DFT results

formula  space group  case  functional  remark  result  measured
PdTa2O6 (palladium tantalum oxide)  P4_2/mnm, no. 136  -  PBEsol  -  volume 11.9 Å³/atom  -
thortveitite-type indium disilicate  -  (010)-plane biaxial strain: -1.5%  MACE-MPA-0 (machine-learned potential)  -  volume 12.3 Å³/atom  unstrained In2Si2O7 (C2/m): volume = 11.89 Å³/atom (300 K, diffraction)
intermetallic AgAuCu3In  P3m1, no. 156  -  WC  doubtful: it includes the strain energy of another functional's geometry  energy of formation -0.02 eV/atom  -
δ-Al3Ni2  P-3m1  -  MACE-MPA-0 (machine-learned potential)  -  volume 13.9 Å³/atom  -